{"compound": "InGaPSb", "space_group": "P3m1", "method": "DFT (PBEsol)", "density [g/cm3]": 5.211, "average nearest-neighbor distance ⟨d_NN⟩ [angstrom]": 2.525, "lattice parameter along the a axis [angstrom]": 4.210, "c-axis length [angstrom]": 14.00, "avg. distance from Sb to its 4 NNs [angstrom]": 2.681}
{"compound": "BaCaNb2O6", "space_group": "Amm2", "method": "r2SCAN meta-GGA", "mean atomic volume [Å³/atom]": 13.3}
{"compound": "GaS", "system": "two-dimensional crystal, two layers, turned 180°, S over a hollow", "method": "PBE+D3(BJ)", "valence band maximum below the vacuum level [eV]": 5.97}
{"compound": "PdAu", "space_group": "P-6m2", "method": "DFT-LDA", "formation enthalpy [eV/atom]": -0.03}
{"compound": "MgZnCd2O4", "space_group": "P-4m2", "system": "1 + 1 superlattice", "method": "DFT (PBEsol)", "hole eff. mass (directional harmonic avg.) [m0]": 0.289, "VRH shear modulus G [GPa]": 27.07, "E_Hill [GPa]": 75.43, "single-crystal elastic constant C11 [GPa]": 168.9, "single-crystal elastic constant C12 [GPa]": 71.02, "single-crystal elastic constant C13 [GPa]": 110.0}
{"compound": "FeCoPt2Pd2Ni2", "space_group": "Pmmm", "system": "1 + 1 superlattice", "method": "DFT (PBEsol)", "magnetic moment per atom [μB per atom]": 1.03}
{"compound": "hcp Li", "method": "LAK", "mean atomic volume [Å³/atom]": 21.0, "measured": "volume 21.34 Å³/atom (78 K, diffraction)"}
{"compound": "MoSTe", "system": "two-dimensional crystal", "method": "DFT-LDA", "remark": "doubtful", "electron affinity χ [eV]": 3.55}
{"compound": "Sb2SeTe2", "system": "two-dimensional crystal, two layers, turned 180°, Se over Te", "method": "PBE+D3(BJ)", "remark": "doubtful", "electron affinity χ [eV]": 4.05}
{"compound": "InGaSeTe", "system": "two-dimensional crystal, two layers, turned 180°, Se over a hollow", "method": "r²SCAN+rVV10", "remark": "doubtful", "electron affinity χ [eV]": 3.60}
{"compound": "WMo3", "space_group": "P4/mmm", "method": "PET-OMAD-S (machine-learned potential)", "mean atomic volume [Å³/atom]": 15.4}
{"compound": "GeBiSbTe4", "system": "sheet, two layers, parallel, Te over Ge", "method": "DFT-LDA", "remark": "doubtful", "electron affinity χ [eV]": 5.44}
{"compound": "Ti2TaCrC2", "space_group": "P6_3/mmc", "method": "PET-OMat-S (machine-learned potential)", "formation enthalpy [eV/atom]": -0.48}
{"compound": "TiWAl2Co2", "space_group": "P-4m2", "system": "2 + 2 superlattice", "method": "DFT (PBE)", "mean atomic volume [Å³/atom]": 13.4}
{"compound": "PtSSe", "system": "sheet, two layers, parallel, S over Pt", "method": "RPBE", "remark": "doubtful", "electron affinity χ [eV]": 3.98}
{"compound": "Hf2SiGeO8", "space_group": "Cmmm", "system": "1 + 1 superlattice", "method": "RPBE", "remark": "doubtful: it includes the strain energy of another functional's geometry", "formation enthalpy [eV/atom]": -2.42}
{"compound": "SiGeN2O", "space_group": "Cm", "system": "2 + 2 superlattice", "method": "PBE+D3(BJ)", "calculated band-gap energy [eV]": 3.55}
{"compound": "MnBi2Te4", "system": "two-dimensional crystal, two layers, parallel, Te over Bi", "method": "vdW-DF-cx", "highest spin moment of any atom [μ_B]": 4.285}
{"compound": "Bi2Se2Te", "system": "sheet, two layers, parallel, Se over Bi", "method": "PBE+D3(BJ)", "valence band maximum below the vacuum level [eV]": 5.54}
{"compound": "Sc2TaNbO8", "space_group": "Pmmm", "system": "1 + 1 superlattice", "method": "SevenNet-0 (machine-learned potential)", "formation enthalpy [eV/atom]": -3.10}
{"compound": "PtSe2", "system": "two-dimensional crystal, two layers, parallel, Se over Se", "method": "r²SCAN+rVV10", "bilayer binding energy [J m-2]": 0.177}
{"compound": "La2Te2BrCl", "space_group": "P2_1/c", "system": "2 + 2 superlattice", "method": "DFT (PBE)", "hole eff. mass (directional harmonic avg.) [m0]": 0.554}
{"compound": "Mo2SSeTe2", "space_group": "P3m1", "method": "PBE+D3(BJ)", "lattice parameter along the a axis [angstrom]": 3.352, "c-axis length [angstrom]": 12.98, "density [g/cm3]": 7.339, "average nearest-neighbor distance ⟨d_NN⟩ [angstrom]": 2.556, "avg. distance from Mo to its 6 NNs [angstrom]": 2.595}
{"compound": "Cd2AsH", "space_group": "P4/mmm", "method": "DFT (PBEsol)", "electronic density of states near the Fermi level (within about 0.4 eV) [states/eV per atom]": 0.256}